monoclinic As4Se2S3 (C2/c, no. 15), uniaxially strained by -3.6% along [100]; PET-MAD-S 1.6+D3(BJ) (machine-learned potential); volume: 25.1 Å³ per atom
tetragonal Nb3W4Mo (I4/mmm, no. 139), 2.5 GPa; SOGGA; volume: 16.0 Å³ per atom
tetragonal PrScSb (I4/mmm, no. 139); PET-OMat-S (machine-learned potential); volume: 28.0 Å³ per atom
monoclinic SrTaH7 (P21/m, no. 11), 12 GPa; r²SCAN; volume: 8.3 Å³ per atom
trigonal CsZnCoH6 (P312, no. 149), 3 GPa; r²SCAN; volume: 11.4 Å³ per atom
4H-SiC, initially P63mc, polymorph 1; r²SCAN; volume: 10.3 Å³ per atom [observed: SiC (R3m): volume = 10.34 Å³/atom (diffraction)]
orthorhombic TaV2Si6 (C222, no. 21), 7.5 GPa; SG4; volume: 12.7 Å³ per atom
BaBiO3 (Pm-3m), at 4.5 GPa; r²SCAN; volume: 16.2 Å³ per atom [observed: BaBiO3 (C2/m) at ambient pressure: volume = 16.35 Å³/atom (diffraction)]
tetragonal FeTi2Ga2 (P4/mbm, no. 127); SevenNet-0 (machine-learned potential); volume: 15.3 Å³ per atom
WCu7 (Fm-3m); r²SCAN; volume: 12.3 Å³ per atom
Hg2Zn3Te5 (I-4m2); rev-vdW-DF2; volume: 31.6 Å³ per atom
trigonal Ni2Au4Cu3Sn3 (P3m1, no. 156); PET-OMat-S (machine-learned potential); volume: 17.4 Å³ per atom
tetragonal CdCoO2 (P4/mmm, no. 123); vdW-DF2; volume: 12.7 Å³ per atom
wolframite-type ScTaO4 (P2/c, no. 13), uniaxially strained by +2.4% along [010]; PET-MAD-S 1.6 (machine-learned potential); volume: 11.7 Å³ per atom
monoclinic Li4CdN2 (C2/m, no. 12); r²SCAN+D4; volume: 10.9 Å³ per atom
monoclinic ordered TaMo0.5W0.5SiC3 (Cm, no. 8), -1.2% equibiaxial strain in (001); HSE; volume: 12.1 Å³ per atom
tetragonal UFe5Si3 (P4/mmm, no. 123); GGA-PBEsol (remark: doubtful); volume: 12.4 Å³ per atom
rhombohedral CsOsF6 (R-3m, no. 166), uniaxially strained by +1% along [1-100]; r²SCAN; volume: 18.5 Å³ per atom
hexagonal W3GaC2 (P63/mmc, no. 194); GAM; volume: 12.2 Å³ per atom
orthorhombic Sr3C (Cmme, no. 67); r²SCAN; volume: 37.0 Å³ per atom
tetragonal Fe7Sn (I4/mmm, no. 139); LDA; volume: 11.5 Å³ per atom
CuBSSe (Cc), at 16 GPa; GGA-PBEsol; volume: 13.5 Å³ per atom
triclinic C10H10Cl2HgN6O2 (P-1, no. 2), 1 GPa; r²SCAN+rVV10+SOC; volume: 10.1 Å³ per atom [observed: C10H10Cl2HgN6O2 (P-1) at ambient pressure: volume = 11.54 Å³/atom (298 K, diffraction)]
monoclinic Ni3Sn4 (C2/m, no. 12); r²SCAN; volume: 17.7 Å³ per atom [observed: volume = 17.86 Å³/atom (diffraction)]
trigonal NaTiS2 (P-3m1, no. 164), 15 GPa; PET-MAD-S 1.6 (machine-learned potential); volume: 15.3 Å³ per atom [observed: NaTiS2 (R-3m) at ambient pressure: volume = 17.87 Å³/atom (diffraction)]
tetragonal Sc3Au2Hg (P4/mmm, no. 123); HSE; volume: 20.2 Å³ per atom
tetragonal TiTa7 (P4/mmm, no. 123), uniaxially strained by +2% along [001]; EAM (force field); volume: 18.0 Å³ per atom
hexagonal ScB2N3 (P-6m2, no. 187); r²SCAN+rVV10; volume: 9.9 Å³ per atom
monoclinic Zn2Pb5S5Se2 (Cm, no. 8); r²SCAN; volume: 27.0 Å³ per atom
TaPt6Pb (P4/mmm); TM; volume: 16.2 Å³ per atom
hexagonal TiCu3Al2 (P63/mmc, no. 194); r²SCAN; volume: 13.5 Å³ per atom
K2Li2CuPdS4 (Cm); MACE-MPA-0 (machine-learned potential); volume: 22.3 Å³ per atom